Computed values

Q: What does LDA give for LaBiAl2O6 in Imm2 (+3% strain along [100], no Poisson relaxation) (remark: doubtful: this method may have relaxed the cell to another structure than the given one)?
A: The calculated direct gap E_g,dir is 3.140 eV.

Task: estimate the HISS result for Pb3Hg5S6Se2 in P3m1 (on the lattice of Cd3Hg5S6Se2).
Answer: calculated direct gap E_g,dir 0.917 eV

Task: estimate the r2SCAN+D3(BJ)-ATM result for SiCN2 in Pmn21 (+3% biaxial strain in the (001) plane).
Answer: calculated direct gap E_g,dir 2.115 eV

Task: estimate the HSE06+D3 result for ZrSe2Br2 in C2/m (-3.6% (001) biaxial strain).
Answer: calculated direct gap E_g,dir 2.162 eV, E_strained − E_unstrained 21.15 meV per atom and average in-plane stress (tensile positive) -3.418 GPa

Task: estimate the TPSS result for ScInN2 in Pmmn.
Answer: calculated direct gap E_g,dir 1.896 eV

Task: estimate the HSE06 result for CdZn3Se2Te2 in R3m (+2.25% strain along [11-20], no Poisson relaxation).
Answer: calculated direct gap E_g,dir 0.844 eV, E_strained − E_unstrained 3.415 meV per atom and uniaxial stress (tension positive) 1.732 GPa

Experimentally, GaP (wurtzite, P63mc) has a band gap of 2.13 eV (nanostructure, 4 K).
Task: estimate the GW (G0W0@PBE) result for 2H-GaP (at 0.5 GPa).
Answer: calculated direct gap E_g,dir 2.040 eV

Task: estimate the HLE17 result for In2AlN3 in P3m1.
Answer: calculated direct gap E_g,dir 0.793 eV

Task: estimate the LDA result for WAlO4 in C2/m (+1% (001) biaxial strain).
Answer: calculated direct gap E_g,dir 1.112 eV

Measurements on AgInSe2 (I-42d) find a band gap of 1.24 eV (chalcopyrite, direct).
Task: estimate the ωB97X result for chalcopyrite AgInSe2 in I-42d.
Answer: calculated direct gap E_g,dir 4.778 eV

Experimentally, SnO2 (Pbcn) has a band gap of 3.74 eV (film, optical transmission).
Q: What does LAK give for scrutinyite-type SnO2 ((001)-plane biaxial strain: +2.4%, cell clamped out of plane)?
A: The calculated direct gap E_g,dir is 1.975 eV.

Task: estimate the r2SCAN result for Cd2ZnO3 in Cc (at 5 GPa).
Answer: calculated direct gap E_g,dir 0.184 eV

Task: estimate the HISS result for ZnIn2SeS3 in Cm.
Answer: calculated direct gap E_g,dir 2.677 eV

Task: estimate the DD-PBE0 result for Mg2Te3O in P21.
Answer: calculated direct gap E_g,dir 1.992 eV

Task: estimate the rSCAN result for Cu2InAlSe3S in P1.
Answer: calculated direct gap E_g,dir 0.793 eV

Task: estimate the B3LYP result for GeSi3O8 in Pmmm.
Answer: calculated direct gap E_g,dir 6.421 eV

Task: estimate the DD-r2SCANH result for SrSnS2 in R-3m.
Answer: calculated direct gap E_g,dir 2.132 eV

Q: What does HISS+SOC give for SrCaI4 in P2/m (+2% biaxial strain in the (100) plane)?
A: The calculated direct gap E_g,dir is 4.785 eV.

Task: estimate the DD-r2SCANH result for NaAl2S3I in Cm.
Answer: calculated direct gap E_g,dir 4.616 eV

Q: What does r2SCAN0 give for Y3Al2InN6 in C2/m?
A: The calculated direct gap E_g,dir is 3.580 eV.

Q: What does PBEsol give for Ca2LiO2Br in R-3m?
A: The calculated direct gap E_g,dir is 3.309 eV.

In experiments on AlN (F-43m), the smallest direct gap is 5.93 eV (film, spectroscopic ellipsometry).
Q: What does vdW-DF2 give for AlN in F-43m (at 8 GPa)?
A: The calculated direct gap E_g,dir is 4.469 eV.

Task: estimate the MS-B86bl result for Cu4Hg2SiGeS8 in Pm (-0.5% uniaxial strain along [100]).
Answer: calculated direct gap E_g,dir 0.485 eV

Q: What does rev-vdW-DF2 give for WMoS3Te in P3m1?
A: The calculated direct gap E_g,dir is 0.748 eV.